DFT results

We ran GGA-PBEsol on PdIn₄ (C2/m) and found that its density is 8.343 g/cm³, its mean distance to the nearest neighbour is 2.842 Å, its lattice constant a is 5.600 Å, its lattice constant b is 3.307 Å, its lattice constant c is 12.39 Å and its β of the conventional cell is 101.2 °. We ran GGA-PBE on TaMoC₂ (R-3m) and found that its density is 11.53 g/cm³, its mean distance to the nearest neighbour is 2.213 Å, its lattice constant a is 3.135 Å, its lattice constant c is 15.27 Å and its mean distance from the Mo site to its 6 nearest neighbours is 2.212 Å. We ran GGA-PBEsol on L12 YPd₃ and found that its density is 10.16 g/cm³, its mean distance to the nearest neighbour is 2.868 Å, its lattice constant a is 4.056 Å and its mean distance from the Pd site to its 12 nearest neighbours is 2.868 Å. Experimentally, it has a = 4.073 Å (diffraction). When Na₄ZnTe₂Cl₂ (I4/mmm) is calculated with GGA-PBE, the density is 3.133 g/cm³, the mean distance to the nearest neighbour is 2.750 Å, the lattice constant a is 5.678 Å, the lattice constant c is 15.90 Å and the mean distance from the Zn site to its 6 nearest neighbours is 3.179 Å. We ran GGA-PBEsol on MgCd2ZnS4 (P3m1) and found that its density is 4.025 g/cm³, its mean distance to the nearest neighbour is 2.422 Å, its lattice constant a is 4.005 Å, its lattice constant c is 13.15 Å and its mean distance from the S site to its 4 nearest neighbours is 2.459 Å. We ran GGA-PBEsol on IrCuAl (F-43m) and found that its density is 10.50 g/cm³, its mean distance to the nearest neighbour is 2.440 Å, its lattice constant a is 5.634 Å and its mean distance from the Ir site to its 4 nearest neighbours is 2.440 Å. When A15 V₃Si is calculated with GGA-PBEsol, the density is 5.985 g/cm³, the mean distance to the nearest neighbour is 2.392 Å, the lattice constant a is 4.648 Å and the mean distance from the V site to its 14 nearest neighbours is 2.701 Å. In experiments on it, the density is 5.67 g/cm³ (A15, fast-neutron irradiated, hydrostatic weighing) and a = 4.712 Å. When NbMoSSe₃ (P3m1) is calculated with PBE+D3(BJ), the density is 6.409 g/cm³, the mean distance to the nearest neighbour is 2.517 Å, the lattice constant a is 3.321 Å, the lattice constant c is 12.42 Å and the mean distance from the Nb site to its 6 nearest neighbours is 2.522 Å. We ran GGA-PBE on BaCd (Pm-3m) and found that its density is 5.431 g/cm³, its mean distance to the nearest neighbour is 3.674 Å, its lattice constant a is 4.242 Å and its mean distance from the Ba site to its 8 nearest neighbours is 3.674 Å. Experimentally, it has a = 4.215 Å (bcc). We ran PBE+D3(BJ) on Sb8Se3S (P3m1) and found that its density is 6.400 g/cm³, its mean distance to the nearest neighbour is 2.872 Å, its lattice constant a is 4.094 Å, its lattice constant c is 22.22 Å and its mean distance from the Sb site to its first shell of neighbours is 2.964 Å. We ran GGA-PBE on Ti₂MnIr (P4/mmm) and found that its density is 10.13 g/cm³, its mean distance to the nearest neighbour is 2.605 Å, its lattice constant a is 3.030 Å, its lattice constant c is 6.118 Å and its mean distance from the Ir site to its 8 nearest neighbours is 2.691 Å. We ran rev-vdW-DF2 on HfWS₃Se (P3m1) and found that its density is 7.333 g/cm³, its mean distance to the nearest neighbour is 2.504 Å, its lattice constant a is 3.458 Å, its lattice constant c is 11.75 Å and its mean distance from the W site to its 6 nearest neighbours is 2.462 Å. When LiSbHf₂O₆ (I-42m) is calculated with GGA-PBEsol, the density is 7.662 g/cm³, the mean distance to the nearest neighbour is 2.131 Å, the lattice constant a is 5.561 Å, the lattice constant c is 8.154 Å and the mean distance from the Li site to its 8 nearest neighbours is 2.678 Å. We ran DFT-LDA on MgZn₃O₄ (Cm) (P3m1 atomic arrangement) and found that its density is 5.155 g/cm³ and its mean distance to the nearest neighbour is 1.950 Å. We ran GGA-PBEsol on CoAs2 (Pnnm) and found that its density is 7.659 g/cm³, its mean distance to the nearest neighbour is 2.323 Å, its lattice constant a is 5.071 Å, its lattice constant b is 5.833 Å, its lattice constant c is 3.061 Å and its shortest distance from Co to another atom is 2.323 Å. Experiment gives CoAs2 (Pnnm) a density of 7.2 g/cm³ (safflorite, orthorhombic, mineral, specific gravity). When PtGe₄ (P4/nbm) is calculated with GGA-PBEsol, the density is 9.163 g/cm³, the mean distance to the nearest neighbour is 2.593 Å, the lattice constant a is 6.016 Å, the lattice constant c is 4.864 Å and the mean distance from the Ge site to its 13 nearest neighbours is 2.989 Å. We ran GGA-PBE on Sr2Bi2O5 (P21/c) and found that its density is 6.915 g/cm³, its mean distance to the nearest neighbour is 2.202 Å, its lattice constant a is 7.343 Å, its lattice constant b is 7.056 Å, its lattice constant c is 6.408 Å and its β of the conventional cell is 103.2 °. As measured, Sr2Bi2O5 (phase not stated) has a density of 6.628 g/cm³ (from XRD lattice parameters). We ran rev-vdW-DF2 on NbMoTe₄ (P-6m2) and found that its density is 7.480 g/cm³, its mean distance to the nearest neighbour is 2.768 Å, its lattice constant a is 3.604 Å, its lattice constant c is 13.80 Å and its mean distance from the Mo site to its 6 nearest neighbours is 2.743 Å. We ran GGA-PBEsol on TiSe (P63/mmc) and found that its density is 6.379 g/cm³, its mean distance to the nearest neighbour is 2.572 Å, its lattice constant a is 3.359 Å, its lattice constant c is 6.757 Å and its mean distance from the Se site to its 6 nearest neighbours is 2.572 Å. In the lab, it shows a = 3.566, c = 6.232 Å (NiAs type). We ran GGA-PBE on AlSn2N (P63/mmc) and found that its density is 6.038 g/cm³, its mean distance to the nearest neighbour is 2.618 Å, its lattice constant a is 3.282 Å, its lattice constant c is 16.42 Å and its mean distance from the Al site to its 12 nearest neighbours is 3.250 Å. We ran GGA-PBEsol on MgSn2O3 (Cmc21) and found that its density is 5.057 g/cm³, its mean distance to the nearest neighbour is 2.060 Å, its lattice constant a is 3.328 Å, its lattice constant b is 21.09 Å, its lattice constant c is 5.795 Å and its mean distance from the Sn site to its 4 nearest neighbours is 2.334 Å. When RuNiSi₂ (Pmc2₁) is calculated with GGA-PBEsol, the density is 7.129 g/cm³, the mean distance to the nearest neighbour is 2.331 Å, the lattice constant a is 3.003 Å, the lattice constant b is 6.042 Å, the lattice constant c is 5.545 Å and the mean distance from the Ru site to its 6 nearest neighbours is 2.424 Å. We ran r²SCAN on GeTiO₄ (P321) and found that its density is 2.632 g/cm³, its mean distance to the nearest neighbour is 1.768 Å, its lattice constant a is 5.297 Å, its lattice constant c is 9.582 Å and its mean distance from the Ti site to its 4 nearest neighbours is 1.807 Å. When Co₂Si₅ (P4/mmm) is calculated with GGA-PBE, the density is 4.584 g/cm³, the mean distance to the nearest neighbour is 2.358 Å, the lattice constant a is 2.693 Å, the lattice constant c is 25.80 Å and the mean distance from the Co site to its first shell of neighbours is 2.440 Å.